Simulation summary

CdIn₄P₄Se [#160]
functional: r2SCAN+D3(BJ)-ATM
average volume per atom: 26.0 Å^3/atom

CdMg5S5Se [P3m1]
functional: optB86b-vdW
average volume per atom: 23.8 Å^3/atom

ordered HgGeSb₁.₅As₀.₅ [#5]
functional: PBEsol
average volume per atom: 29.5 Å^3/atom

LaScPt2Zn [I-4m2]
functional: PBEsol
average volume per atom: 20.3 Å^3/atom

In4NP3 [R3m]
functional: PET-OMAD-S (machine-learned potential)
average volume per atom: 22.8 Å^3/atom

cubic cadmium(II) telluride, +1% uniaxial strain along [001]
functional: r²SCAN
average volume per atom: 35.3 Å^3/atom
measured: unstrained CdTe (F-43m): volume 34.01 Å³/atom (diffraction)

HfNiS₄Zr [#8], +1% biaxial strain in the (001) plane
functional: HSE06
average volume per atom: 19.4 Å^3/atom

Ca2ZnNi2 [Immm], -0.8% biaxial strain in the (100) plane
functional: OFR2
average volume per atom: 18.4 Å^3/atom

delafossite YCuO2 [R-3m], +1% biaxial strain in the (11-20) plane
functional: WC
average volume per atom: 15.3 Å^3/atom

wurtzite carborundum, started as wurtzite
functional: PBEsol
average volume per atom: 10.4 Å^3/atom
measured: volume 10.34 Å³/atom (diffraction)

Al₂CuRh [#123]
functional: r²SCAN
average volume per atom: 13.1 Å^3/atom

ordered Mg₀.₈Zn₀.₂Se [#87]
functional: PBEsol
average volume per atom: 19.9 Å^3/atom

BeCd₄SSe₄ [#160]
functional: r²SCAN
average volume per atom: 25.8 Å^3/atom

Cd₂Rb₂S₄Sr [#12], +2% biaxial strain in the (001) plane
functional: PBEsol
average volume per atom: 28.7 Å^3/atom

Ba₂Li₂S₅Zr [#12], +1% biaxial strain in the (001) plane
functional: PET-MAD-S 1.6 (machine-learned potential)
average volume per atom: 23.8 Å^3/atom

AuAgSn [Imm2]
functional: r2SCAN+SOC
average volume per atom: 21.6 Å^3/atom